First-principles data

Formula	Space group	Case	Theory	Remark	Result	expt.
Ti2VC3	No. 139	-	MACE-MPA-0 (machine-learned potential)	-	lowest optical phonon frequency at Γ (imaginary shown as negative) 224.8 1/cm	-
L11 NiCu	-	-	PBEsol	doubtful	D(E) averaged from about 0.2 eV below to about 0.2 eV above EF 0.845 states/eV per atom; electron spin polarization in an energy window around EF -25.73 %	-
TiTa	No. 65	-	PBEsol	-	calculated density 11.15 g/cc; average distance from each atom to its closest neighbor 2.807 Å; a-axis lattice constant 3.229 Å; unit-cell edge length b 4.593 Å; unit-cell parameter c 4.593 Å; average Ti-site bond length (8 nearest neighbors) 2.807 Å	-
wurtzite aluminium arsenide	-	-3% isotropic strain within the (0001) plane	PBE0	-	computed min. direct gap 3.599 eV	unstrained AlAs (zinc blende, F-43m): smallest direct gap 3.03 eV (300 K)
Bi4AsO4Br	No. 12	uniaxial strain ∥ [100]: -3%	PBEsol	doubtful: the gap is so narrow that the bands may be crossed or inverted	computed min. direct gap 0.058 eV	-
Sn3Ge3Si4	Imm2	+0.75% uniaxial strain along [010]	PBE	-	strain energy 0.394 meV/atom; uniaxial normal stress (compression negative) 0.652 GPa	-
aurous bromide	No. 138	+2.4% isotropic strain within the (001) plane	LDA	-	directional harmonic mean hole mass ⟨1/mh*⟩⁻¹ 0.629 m0	-
PdRuOs4	No. 67	-	MACE-MPA-0 (machine-learned potential)	-	lowest optical phonon frequency at Γ (imaginary shown as negative) -201.1 1/cm	-
demicheleite-(Cl) (BiSCl)	Pnma	-	revPBE	doubtful: it includes the strain energy of another functional's geometry	ΔHf -0.56 eV/atom	formation enthalpy -207.5 kJ/mol (powder, 298 K, decomposition pressure measurements)
Sr2SnTiO6	No. 87	-	PBEsol	-	average volume per atom 12.5 A^3/atom	-
TiSi2O6	No. 21	-	PBEsol	doubtful	CBM effective mass 3.21 m0	-
sulvanite copper niobium sulfide	-	ε = +2% along [001], all other strain components zero	r2SCAN	-	computed min. direct gap 2.220 eV	-
Ti3NbCo8	No. 160	-	revPBE	-	D(E) averaged from about 0.4 eV below to about 0.4 eV above EF 1.404 states/eV per atom	-
Cu2InGaO4	No. 164	at p = 6 GPa	PW91	doubtful	directional harmonic mean hole mass ⟨1/mh*⟩⁻¹ 2.943 m0	-
cubic perovskite caesium lead fluoride	-	ε = +1% along [001], all other strain components zero	mBJ	-	computed electronic band gap 3.98 eV	-
ordered Sn0.25Si0.75O2	No. 160	-	SevenNet-0 (machine-learned potential)	-	average volume per atom 19.8 A^3/atom	-
cadmium gallium sulfide	No. 227	-	PBEsol	-	ΔHf -0.64 eV/atom	-
Mg2AsI	No. 160	uniaxial strain ∥ [11-20]: +3%	LDA	-	computed electronic band gap 0.45 eV	-
ordered Ge1.5Si1.5N4	No. 44	-	PBE	-	a-axis lattice constant 5.681 Å; unit-cell edge length b 5.705 Å; unit-cell parameter c 8.054 Å; calculated density 5.270 g/cc; average distance from each atom to its closest neighbor 1.870 Å; smallest first-neighbour distance of nitrogen 1.805 Å	-
mercury(II) sulfide	No. 186	-	rSCAN	-	average volume per atom 26.2 A^3/atom	HgS (F-43m): volume 25.05 Å³/atom (diffraction)
cotunnite-type SnCl2	Pnma	+4.5% biaxial strain in the (100) plane, other dimensions held	rev-vdW-DF2	-	average distance from each atom to its closest neighbor 2.711 Å; smallest first-neighbour distance of tin 2.652 Å; distance from tin to the furthest atom in its first coordination sphere 3.505 Å	-
aurous chloride	-	atomically thin sheet	PBE	-	CBM effective mass 2.61 m0	-
Mg2ZnO3	No. 71	ε_biax = +4.5% in the (001) plane, all other strains zero	PBEsol	-	average distance from each atom to its closest neighbor 2.159 Å; smallest first-neighbour distance of zinc 2.182 Å; distance from zinc to the furthest atom in its first coordination sphere 2.210 Å	-
SrLi4CTe	No. 160	-	PET-MAD-S 1.6 (machine-learned potential)	-	second-order elastic constant C44 14.86 GPa	-
Pb2SnCd2Te5	R3m	-	PET-MAD-S 1.6 (machine-learned potential)	without LO-TO splitting	highest Γ-point phonon frequency 128 1/cm	-
Ti2PdNiSi4	Pm	+1.2% uniaxial strain along [001]	PBE	-	D(E) averaged from about 0.2 eV below to about 0.2 eV above EF 0.466 states/eV per atom	-
Sr2LaNbO6	Pmm2	+1.5% biaxial strain in the (001) plane	PET-OMat-S (machine-learned potential)	-	strain energy 2.498 meV/atom; average in-plane stress (σxx + σyy)/2 (tensile > 0) 1.372 GPa	-
TaWAl10	No. 149	uniaxial strain ∥ [11-20]: -2.4%	EAM (force field)	-	average volume per atom 16.8 A^3/atom	-
Bi2SbTe3	P3m1	-2% biaxial strain in the (0001) plane	PBE+D3(BJ)	-	strain energy 5.585 meV/atom; average in-plane stress (σxx + σyy)/2 (tensile > 0) -1.392 GPa	-
rock-salt rubidium fluoride	No. 225	-	LDA	without LO-TO splitting	highest Γ-point phonon frequency 173 1/cm	highest zone-centre phonon 156 cm⁻¹ (far-infrared reflection)
ordered Zn0.5Cd0.5	No. 221	at p = 1 GPa	PBEsol	-	D(E) averaged from about 0.2 eV below to about 0.2 eV above EF 0.384 states/eV per atom; average band velocity magnitude at EF 14.41 10⁵ m/s	-
Ti2ZrS3Se3	No. 156	ε = +4.5% along [1-100], all other strain components zero	rev-vdW-DF2	-	strain energy 13.12 meV/atom; uniaxial normal stress (compression negative) 4.593 GPa	-